DFT results

Within DFT-LDA, SnCuAu$_{2}$ (P3m1, trigonal) (at 8 GPa) is found to have a density of states N(E) averaged over approximately E$_{F}$ ± 0.4 eV of 0.358 states/eV per atom. Lu2GaAlO6 (R3) was studied in DFT (PBEsol), where its CBM effective mass equals 0.36 m_e. Within LAK, ordered Zr$_{5}$Al$_{0.5}$Ga$_{0.5}$Si$_{3}$ (P$\bar{3}$1m, trigonal) is found to have a density of states N(E) averaged over approximately E$_{F}$ ± 0.4 eV of 0.543 states/eV per atom. Within DFT (PBE), MgO (Fm-3m) is found to have a VRH Poisson's ratio of 0.195, a longitudinal wave velocity of the polycrystalline aggregate of 9.392 km/s, a v$_{t}$ (polycrystal) of 5.781 km/s and a Debye characteristic temperature from elastic data of 894.5 K. In experiments on it, the Poisson's ratio is 0.185 (isotropic average of measured elastic constants), the longitudinal speed of sound is 9.57 km/s, the transverse speed of sound is 6.041 km/s and the Debye temperature is 950 K (cubic, single crystal). An ultrathin sheet of MoNbS$_{3}$Se was studied in DFT (PBEsol), where its calculated bandgap equals 0.00 eV. Within DFT (PBEsol), Hf4TiO10 (C2/m) (on the lattice of Hf4ZrO10) is found to have an average nearest-neighbor distance of 2.145 Å and a mean distance between the titanium site and the 8 closest atoms of 2.134 Å. Within DFT (PBE), HfSi$_{2}$O$_{6}$ (C222, orthorhombic) is found to have a lattice parameter a of 5.213 Å, a length of lattice vector b of 9.901 Å, a c lattice constant of 6.020 Å, a calculated density of 3.534 g/cm3, an average nearest-neighbor distance of 1.664 Å and a minimum first-shell distance around Hf of 1.947 Å. ordered Ge$_{0.5}$Si$_{0.5}$O$_{2}$ (P321, trigonal) was studied in r2SCAN meta-GGA (remark: doubtful), where its hole eff. mass (directional harmonic avg.) equals 2.166 m_e. ordered HgZnAsBr$_{0.5}$Cl$_{0.5}$ (P3m1, trigonal) (on the lattice of Hg2Zn2P2BrCl) was studied in DFT (PBEsol), where its density of states N(E) averaged over approximately E$_{F}$ ± 0.2 eV equals 0.141 states/eV per atom. AlGa$_{2}$YN$_{4}$ (I$\bar{4}$m2, tetragonal) was studied in DFT (PBEsol), where its cell volume per atom equals 10.7 Å^3/atom. Within DFT (PBEsol), ordered Sn$_{0.5}$Si$_{0.5}$O$_{2}$ (P2$_{1}$/c, monoclinic) is found to have a minimum first-shell distance around Si of 1.742 Å and a longest Si bond length in the first coordination shell of 1.886 Å. Cu$_{2}$HOI (Pnma, orthorhombic) (at 8 GPa) was studied in DFT (PBEsol), where its calculated density equals 6.817 g/cm3, its average nearest-neighbor distance equals 1.720 Å, its minimum first-shell distance around O equals 0.996 Å, its longest O bond length in the first coordination shell equals 0.996 Å and its volume change equals -23.06 %. Within PBE+rVV10L, AgNiAsCl (R3m) (at 20 GPa) is found to have a density of states N(E) averaged over approximately E$_{F}$ ± 0.2 eV of 0.478 states/eV per atom and a mean magnitude of the group velocity on the Fermi surface of 3.700 10⁵ m/s. Within DFT-LDA, ZnPbS$_{2}$ (Cm, monoclinic) (+0.75% biaxial strain in the (010) plane) is found to have a hole eff. mass (directional harmonic avg.) of 0.459 m_e. B2NP (R3m) (+2% biaxial strain in the (0001) plane) was studied in r2SCAN meta-GGA, where its calculated lowest direct band-gap energy E$_{dir}$ equals 1.506 eV. ordered LiTa$_{0.5}$Nb$_{0.5}$O$_{3}$ (R3, rhombohedral) was studied in DFT-LDA (remark: doubtful), where its CBM effective mass equals 1.15 m_e. Within LDA (VWN)+U, HfFe$_{2}$BaO$_{6}$ (R3, rhombohedral) is found to have a net magnetization of 0.00 Bohr magnetons per atom. Within r2SCAN meta-GGA, KBiHf2O6 (Pmm2) (+3% uniaxial strain along [010]) (remark: doubtful) is found to have a CBM effective mass of 1.17 m_e. Within DFT (PBEsol), SbIn (C2/m, monoclinic) is found to have a calculated density of 7.512 g/cm3, an average nearest-neighbor distance of 3.208 Å, a lattice parameter a of 5.083 Å, a length of lattice vector b of 3.915 Å, a c lattice constant of 5.273 Å and a β (conventional cell) of 94.64 deg. Experimentally, SbIn (cubic -43m, F-43m) has a density of 5770 kg/m³. Ir$_{3}$Ta$_{3}$Ge$_{2}$Si (P$\bar{6}$, hexagonal) was studied in DFT (PBEsol), where its cell volume per atom equals 15.2 Å^3/atom. Within GFN1-xTB (tight binding), Ge7Sn (P3m1) (remark: without LO-TO splitting) is found to have an ω$_{max}$(Γ) of 242 cm-1. Experiment gives Ge0.875Sn0.125 (alloy, diamond cubic, biaxially strained, Fd-3m) a highest zone-centre phonon of 295 cm⁻¹ (film, 125 K, Raman spectroscopy). AgGa3 (P63/mmc) was studied in DFT (PBEsol) (remark: doubtful), where its density of states N(E) averaged over approximately E$_{F}$ ± 0.2 eV equals 0.348 states/eV per atom. Pd2SiGe (P21) (-1% uniaxial strain along [010]) was studied in PET-MAD-S 1.6 (machine-learned potential), where its cell volume per atom equals 15.3 Å^3/atom. Within DFT (PBEsol), ordered MgS$_{0.25}$Se$_{0.75}$ (Cc, monoclinic) is found to have an energy relative to the ordered Pm structure of 0.351 meV atom⁻¹.